[DFT-LDA] CuCdO2 in P3m1: mean atomic volume = 12.9 A^3/atom
[DFT (PBE)] CuPF4 in R-3m, no. 166: mean atomic volume = 12.9 A^3/atom
[DFT (PBE)] Na2PtO2 in Immm, no. 71, under biaxial strain of +2.4% in the (001) plane, other dimensions fixed (remark: doubtful): hole effective mass mh* harmonically averaged over directions = 2.382 m0
[MACE-MPA-0 (machine-learned potential)] cubic TiS2 in Fd-3m, -0.75% biaxial strain in the (001) plane: mean atomic volume = 19.9 A^3/atom; vs measured: unstrained TiS2 (C2/m): volume 39.12 Å³/atom (diffraction)
[RPBE+U] marshite (cuprous iodide), +2% biaxial strain parallel to (111): mean atomic volume = 31.2 A^3/atom; vs measured: unstrained CuI (F-43m): volume 27.74 Å³/atom (diffraction)
[DFT (PBE)] CaPd2Ge2 in I4/mmm: density of electronic states g(E) within roughly 0.2 eV on either side of the Fermi level = 0.533 states/eV per atom
[DFT (PBE)] Hf4SeS3Te4, freestanding sheet, +2% in-plane biaxial strain: computed E_gap = 0.00 eV
[DFT (r2SCAN)] ordered Ba0.5Ca0.5F2 in P4/mmm, no. 123, +2% biaxial strain parallel to (001): mean atomic volume = 16.9 A^3/atom
[DFT-LDA] MoReTe4 in Cm, no. 8, +2.25% shear, axes [010] and [100]: density of electronic states g(E) within roughly 0.2 eV on either side of the Fermi level = 0.445 states/eV per atom
[DFT (PBE)] TiYAl2O6 in P4/mmm, no. 123: density of electronic states g(E) within roughly 0.2 eV on either side of the Fermi level = 0.305 states/eV per atom, spin polarization ratio near the Fermi energy = 100 %, highest spin magnetic moment among all atomic sites = 0.985 μ_B
[DFT (r2SCAN)] Cd2Zn3S4Se in R3m, no. 160, at 1 GPa: computed direct band gap = 1.774 eV
[DFT-LDA] germanium carbide in P6_3/mmc, no. 194: mean atomic volume = 15.3 A^3/atom
[DFT (r2SCAN)] Ruddlesden-Popper distrontium stannate in I4/mmm, no. 139, -2% biaxial strain parallel to (001): a-axis lattice constant = 3.982 Å, c-axis lattice parameter = 12.82 Å, crystallographic density Dx = 5.847 g/cc, mean NN distance = 2.144 Å, shortest O–X distance (X in the first shell) = 1.991 Å, longest center-to-vertex distance in the O coordination polyhedron = 2.090 Å; vs measured: unstrained Sr2SnO4 (K2MgF4 type, I4/mmm): a = 4.037, c = 12.53 Å
[DFT (r2SCAN)] thallium monotelluride in I4/mcm, no. 140, -2% biaxial strain parallel to (100) (remark: doubtful): density of electronic states g(E) within roughly 0.4 eV on either side of the Fermi level = 0.194 states/eV per atom
[revPBE] AgInAu2Sn in P3m1, no. 156, at 4 GPa: density of electronic states g(E) within roughly 0.2 eV on either side of the Fermi level = 0.328 states/eV per atom
[PBE+rVV10L] ordered MoSe1.5Te0.5 in P3m1, no. 156: mean atomic volume = 21.9 A^3/atom
[DFT (PBEsol)] ordered Ta0.5Nb0.5Sb in Imm2, no. 44 (remark: doubtful): GH = 55.44 GPa, Young's modulus (Voigt–Reuss–Hill average) = 147.3 GPa, Poisson's ratio from the Hill-averaged bulk and shear moduli = 0.328, isotropic aggregate VP = 4.600 km s⁻¹, polycrystalline shear wave velocity = 2.326 km s⁻¹, Debye temperature from elastic constants = 281.6 K
[DFT (PBE)] Pd5AlI2, sheet, +1.5% uniaxial strain in its plane, at right angles to a shortest lattice vector, other dimensions held: work function φ = 4.28 eV
[GLLB-SC] HfZrO4 in Pmmn, +1% biaxial strain in the (001) plane: electron band mass = 1.14 m0
[PET-OMat-S (machine-learned potential)] Na2MgMn3O8 in R-3m, no. 166 (remark: without LO-TO splitting): maximum zone-center phonon frequency (no LO-TO splitting) = 639 cm⁻¹
[DFT (PBEsol)] ordered Sc0.6Ga0.4N in C2/m, no. 12, -2.25% biaxial strain parallel to (001): hole effective mass mh* harmonically averaged over directions = 0.474 m0, strain-induced change in total energy = 15.58 meV atom⁻¹, average in-plane stress (tensile positive) = -10.69 GPa
[DFT-LDA] Sc2GaBiO6 in Cm, no. 8: heat of formation = -2.71 eV/atom
[SevenNet-l3i5 (machine-learned potential)] ordered Sn0.25Si0.25Ge0.5 in P-4m2, no. 115, under biaxial strain of +1.5% in the (100) plane, other dimensions fixed: strain-induced change in total energy = 4.985 meV atom⁻¹, average in-plane stress (tensile positive) = 2.044 GPa
[DFT-LDA] InAl4As4Sb in Imm2, no. 44, -1.2% uniaxial strain parallel to [100]: hole effective mass mh* harmonically averaged over directions = 0.179 m0, strain-induced change in total energy = 1.088 meV atom⁻¹, uniaxial normal stress (compression negative) = -1.168 GPa
[DFT-LDA] Nb3WNi4Si4 in Pm, no. 6: density of electronic states g(E) within roughly 0.4 eV on either side of the Fermi level = 0.567 states/eV per atom
[DFT (PBE)] delta-molybdenum mononitride in P6_3mc, no. 186, -2% biaxial strain parallel to (0001): ε⊥ (normal to the (0001) plane) = 1.218 %
[SCAN] ScInGaN3 in P3m1, -0.8% biaxial strain in the (10-10) plane (remark: doubtful): hole effective mass mh* harmonically averaged over directions = 0.652 m0
[PW91] bcc gold: density of electronic states g(E) within roughly 0.2 eV on either side of the Fermi level = 0.293 states/eV per atom, avg. Fermi velocity vF = 13.75 10⁵ m/s, elastic constant C11 = 132.8 GPa, elastic constant C12 = 142.3 GPa, elastic constant C44 = 53.33 GPa
[revPBE+SOC] molybdenum(IV) sulfide, freestanding sheet: heat of formation = -0.83 eV/atom
[SCAN] TiNb3O8 in Immm, no. 71, at 16 GPa: density of electronic states g(E) within roughly 0.4 eV on either side of the Fermi level = 0.317 states/eV per atom
[DFT-LDA] CdSnZn2O4 in Imm2: computed direct band gap = 0.970 eV
[rev-vdW-DF2] B2NSb in P-6m2: crystallographic density Dx = 4.247 g/cc, mean NN distance = 1.940 Å, a-axis lattice constant = 3.361 Å, c-axis lattice parameter = 6.290 Å, average Sb-site bond length (3 nearest neighbors) = 1.940 Å